alpha-MnAs (space group P63/mmc) by rev-vdW-DF2 => E_form -0.23 eV atom⁻¹; vs measured: formation enthalpy -57.7 kJ/mol (NiAs type, 298 K)
tetragonal Pb2CsBr5 by r2SCAN-L => E_form -1.32 eV atom⁻¹
PtAs2 (space group Pa-3) by rVV10 => E_form -0.45 eV atom⁻¹; vs measured: formation enthalpy -176 kJ/mol (give or take 0.051, at 298 K, from decomposition pressures by torsion effusion)
orthorhombic BeSiN2 (space group Pna2_1) by DFT-PBE => E_form -1.19 eV atom⁻¹
Mg3B2O6 (space group Pnnm) by r2SCAN+D4 => E_form -2.92 eV atom⁻¹
Nowotny–Juza CdLiP by LAK => E_form -0.57 eV atom⁻¹
alpha-BaZn2As2 (space group Pnma) by DFT-r2SCAN => E_form -0.82 eV atom⁻¹
ZrSiO4 (space group I41/amd) by DFT-PBE => E_form -3.12 eV atom⁻¹; vs measured: formation enthalpy -2033.4 kJ/mol (zircon)
Zn3P2S8 (space group P-4n2) by PBE+D3 => E_form -0.48 eV atom⁻¹
L12 Rh3Ti by MS2 => E_form -0.67 eV atom⁻¹
Al2Be3Si6O18 beryl by rev-vdW-DF2 => E_form -2.95 eV atom⁻¹; vs measured: formation enthalpy -9007 kJ/mol (beryl, 298 K)
rock-salt ThC by optB88-vdW => E_form -0.41 eV atom⁻¹; vs measured: formation enthalpy -125.6 kJ/mol (298 K)